DFT results

compound, symmetry, system, method, remark, result, experiment
SiSn, I2_12_12_1, -, DFT (r2SCAN), -, atomic volume 26.8 Å^3/atom, -
HfTi3O8, Cmmm, "+1.5% uniaxial strain along [010], other dimensions held", DFT-PBEsol, -, mean NN distance 1.963 angstrom; smallest first-neighbour distance of titanium 1.934 angstrom; maximum first-shell Ti–neighbour separation r_max 2.050 angstrom, -
Zn2SSe, P6_3mc, -, DFT-PBE, -, lowest optical-branch frequency at the BZ center (negative for an imaginary mode) 47.89 cm-1, -
NbNO, I4_1md, at 4 GPa, DFT-PBE, -, lowest optical-branch frequency at the BZ center (negative for an imaginary mode) 84.42 cm-1; direction-averaged optical dielectric constant 8.884; polarization-averaged long-wavelength refractive index 2.981, -
Li3N, P6/mmm, "+1% biaxial strain in the (0001) plane, other dimensions held", SevenNet-l3i5+D3(BJ) (machine-learned potential), -, strain energy 1.200 meV atom⁻¹; mean in-plane stress σ_∥ (positive = tensile) 1.777 GPa, -
TlSe-type InGaSe2, I4/mcm, +0.75% biaxial strain in the (110) plane, DFT (r2SCAN), -, lattice constant a 8.124 angstrom; c 6.379 angstrom; ρ 5.404 g/cm^3; mean NN distance 2.625 angstrom; smallest first-neighbour distance of gallium 2.436 angstrom; maximum first-shell Ga–neighbour separation r_max 2.438 angstrom, "unstrained InGaSe2 (I4/mcm): a = 8.051, c = 6.317 Å (X-ray diffraction)"
cubic BaTiO3, Pm-3m, "-2.4% biaxial strain in the (001) plane, other dimensions held", DFT (LDA), -, hole effective mass m_h* harmonically averaged over directions 1.058 m0; strain energy 22.86 meV atom⁻¹; mean in-plane stress σ_∥ (positive = tensile) -13.15 GPa, -
Au, -, -, PBE+SOC, -, "near-Fermi-level density of states (DOS, window half-width ≈ 0.2 eV) 0.295 states/eV per atom; mean Fermi velocity ⟨v_F⟩ 13.03 10⁵ m/s", -
Zr3GeO8, P4/mmm, -, SevenNet-l3i5 (machine-learned potential), -, lowest optical-branch frequency at the BZ center (negative for an imaginary mode) -255.7 cm-1, -
Ga6P4SbAs, Pm, -, DFT-PBEsol, -, hole effective mass m_h* harmonically averaged over directions 0.153 m0, -
Mo2Se3Te, P3m1, -, GW (G₀W₀@LDA), doubtful, theoretical band gap 0.58 eV, "Mo2Se3Te (alloy, P63/mmc): optical gap 1.42 eV (1 layer, photoluminescence peak)"
HfNi2Sb, P6_3/mmc, -1.5% biaxial strain in the (11-20) plane, DFT-PBE, -, atomic volume 15.7 Å^3/atom, -
Sc2InN3, I4/mmm, "-2.25% uniaxial strain along [001], other dimensions held", SevenNet-0 (machine-learned potential), -, strain energy 6.671 meV atom⁻¹; tension-positive uniaxial stress -8.251 GPa, -
hcp Pd, P63/mmc, -, GFN1-xTB (tight binding), -, lowest optical-branch frequency at the BZ center (negative for an imaginary mode) 59.41 cm-1, -
KNaLi2Se2, P4mm, -, DFT-PBE, without LO-TO splitting, ω_max(Γ) 377 cm-1, -
alpha-Bi, -, -, PBE+rVV10L, doubtful, "near-Fermi-level density of states (DOS, window half-width ≈ 0.4 eV) 0.173 states/eV per atom", -
Sr2RuSnO6, I4/m, -, DFT-PBEsol, -, formation energy per atom -2.06 eV atom⁻¹, -
chalcopyrite LiInS2, I-42d, -, DFT-PBEsol, -, atomic volume 22.7 Å^3/atom, LiInS2 (Pna21): volume 22.43 Å³/atom (diffraction)
Ta2Nb2AsP3, Cm, -2.4% biaxial strain in the (010) plane, DFT-PBEsol, -, strain energy 19.98 meV atom⁻¹; mean in-plane stress σ_∥ (positive = tensile) -8.412 GPa, -
CoB, Cmcm, +1.2% uniaxial strain along [100], DFT-PBE, -, atomic volume 7.8 Å^3/atom, unstrained CoB (Pnma): volume 7.86 Å³/atom (diffraction)
SnSSe, Cm, +1.6% biaxial strain in the (001) plane, PBE+D3(BJ), -, atomic volume 24.4 Å^3/atom, -
Mg3ZnO4, Pm-3m, -, PBE0, -, theoretical E_g (direct) 5.969 eV, -
TiO2, Fd-3m, -, CHGNet 0.3.0+D3(BJ) (machine-learned potential), -, atomic volume 24.6 Å^3/atom, TiO2 (P42/mnm): volume 10.41 Å³/atom (diffraction)
RbMg2BO3F2, R32, -, DFT-PBE, -, hole effective mass m_h* harmonically averaged over directions 3.677 m0, -
YSc2N3, C2/m, "+1.5% biaxial strain in the (001) plane, other dimensions held", PBE0, -, theoretical E_g (direct) 2.438 eV, -
A15 Cr3Pt, -, started as Pm-3n, SevenNet-l3i5 (machine-learned potential), -, formation energy per atom -0.10 eV atom⁻¹, -
TiSiO4, P2, -, LDA+U, -, atomic volume 16.4 Å^3/atom, -
Ta2AsP, Imm2, +1.5% uniaxial strain along [010], DFT (r2SCAN), "doubtful: the average over energy may be far from the value at the Fermi level itself, and can even change the other way", "near-Fermi-level density of states (DOS, window half-width ≈ 0.2 eV) 0.125 states/eV per atom", -
cubic CsO4Cl, -, +3.6% biaxial strain in the (111) plane, RPBE, without LO-TO splitting, ω_max(Γ) 1033 cm-1, -
Mo2ZrN3, P-3m1, -, DFT (LDA), -, "near-Fermi-level density of states (DOS, window half-width ≈ 0.4 eV) 0.541 states/eV per atom", -
MoSeTe, P-6m2, -, PBE+D3(BJ), -, lowest optical-branch frequency at the BZ center (negative for an imaginary mode) 31.62 cm-1, -
TaNbN2, Pmm2, -, DFT-PBE, -, "near-Fermi-level density of states (DOS, window half-width ≈ 0.2 eV) 0.062 states/eV per atom", -